First-principles data

Crystal	Space group	System	Method	V/N [Å³ per atom]	experiment
ScNb3	P2/m, monoclinic	-	DFT-PBEsol	18	-
Y2O3	P6/mmm	started as P-62m	SevenNet-0 (machine-learned potential)	19	Y2O3 (Ia-3): volume 14.90 Å³/atom (295 K, diffraction)